Computed values

PET-OMat-S (machine-learned potential) predicts that TiCrS₄ in Cmmm has a volume per atom of 18.6 Å3/atom. DFT-PBE predicts that Ag₂Se in Fm3̄m has a volume per atom of 22.3 Å3/atom. As measured, Ag2Se (P212121) has a volume of 19.86 Å³/atom (290 K, diffraction). DFT (LDA) gives Ge₂SiN₄ in P2₁/m (+1.5% biaxial strain in the (001) plane) a volume per atom of 11.5 Å3/atom. DFT-PBE predicts that NaSbSeTe in P3m1 (remark: doubtful: it relaxed to a cell whose proportions differ from the given one's by over 8%) has a volume per atom of 37.2 Å3/atom. PET-OMAD-S (machine-learned potential) gives Ag₆STeI₂ in C2 (-1.5% uniaxial strain along [001]) a volume per atom of 24.8 Å3/atom. DFT-PBE predicts that ordered Zr₀.₂Ti₀.₈N in R3̄m has a volume per atom of 10.1 Å3/atom. PET-OMat-S (machine-learned potential) gives K₂SeO in P6₃mc a volume per atom of 27.0 Å3/atom. PET-OMat-S (machine-learned potential) predicts that VHfN₂ in P6̄m2 has a volume per atom of 12.2 Å3/atom. DFT-PBEsol predicts that ordered In₀.₅Ga₀.₅P₀.₇₅As₀.₂₅ in Pmm2 has a volume per atom of 23.3 Å3/atom. DFT-PBEsol predicts that InTe in Fm-3m has a volume per atom of 29.2 Å3/atom. As measured, it has a volume of 29.22 Å³/atom (diffraction). DFT-PBEsol gives VTiO₄ in I4̄m2 (-2% biaxial strain in the (110) plane) a volume per atom of 10.7 Å3/atom. DFT-PBEsol predicts that WMoN2 in Pmm2 (-2.4% uniaxial strain along [001]) has a volume per atom of 9.9 Å3/atom. DFT-PBE predicts that AlGa₄Ni in I4/mcm has a volume per atom of 16.2 Å3/atom. DFT-PBE gives Bi₆Fe₂MnDy₁₈ in Amm2 a volume per atom of 28.2 Å3/atom. DFT-PBEsol predicts that ordered Al₀.₅In₀.₅N in Pm has a volume per atom of 10.5 Å3/atom. PET-MAD-S 1.6+D3(BJ) (machine-learned potential) predicts that Al3PAs2 in I-4m2 (+0.75% uniaxial strain along [100]) has a volume per atom of 21.9 Å3/atom. DFT-PBEsol gives HgZr₃ in Pm3̄n a volume per atom of 21.1 Å3/atom. In experiments on it, the volume is 21.48 Å³/atom (diffraction). PET-OMat-S (machine-learned potential) gives alpha-NaAlO2 in R-3m (-1% uniaxial strain along [1-100]) a volume per atom of 9.7 Å3/atom. MACE-MPA-0 (machine-learned potential) gives MoVP2 in Imm2 a volume per atom of 13.5 Å3/atom. PBE+D3(BJ) gives Bi₂Se₃ in Pnma (+1% biaxial strain in the (100) plane) a volume per atom of 27.8 Å3/atom. Measurements on unstrained Bi2Se3 (Pnma) find a volume of 28.11 Å³/atom (diffraction). DFT-PBEsol predicts that TaTiO₄ in P4̄m2 has a volume per atom of 10.1 Å3/atom. PET-OMAD-S (machine-learned potential) predicts that Ti₂PBr in P6̄m2 has a volume per atom of 16.3 Å3/atom. PET-OMat-S (machine-learned potential) predicts that ordered CuTe₀.₅Se₀.₅ in P6̄m2 has a volume per atom of 19.0 Å3/atom. PET-OMAD-S (machine-learned potential) gives SiGe5N8 in Pm a volume per atom of 12.0 Å3/atom. DFT-PBEsol gives Al3P2As in P-3m1 (+2% biaxial strain in the (0001) plane) a volume per atom of 17.0 Å3/atom. PET-OMAD-S (machine-learned potential) predicts that Mg₃P₂ in P3̄m1 has a volume per atom of 19.2 Å3/atom. In the lab, Mg3P2 (Pn-3m) shows a volume of 20.75 Å³/atom (diffraction). BLYP gives ordered Hf₀.₅Ti₀.₅O₂ in I4₁md (at 15 GPa) a volume per atom of 11.2 Å3/atom. MACE-MPA-0 (machine-learned potential) predicts that ordered Sr₀.₅Ca₀.₅HfO₃ in P4/mmm (at 3 GPa) has a volume per atom of 13.8 Å3/atom. PET-MAD-S 1.6 (machine-learned potential) predicts that Hf₂CSi in Pmm2 has a volume per atom of 16.3 Å3/atom. GFN1-xTB (tight binding) gives C in Fmmm (+1% uniaxial strain along [100]) a volume per atom of 8.6 Å3/atom. In the lab, unstrained C (Fmmm) shows a volume of 8.74 Å³/atom (diffraction). PBE+D3(BJ) predicts that K₂FBr in Amm2 (at 8 GPa) has a volume per atom of 22.1 Å3/atom. PET-OMAD-S+D3(BJ) (machine-learned potential) predicts that ordered In₀.₂₅Ga₀.₇₅Se in P3m1 has a volume per atom of 23.9 Å3/atom.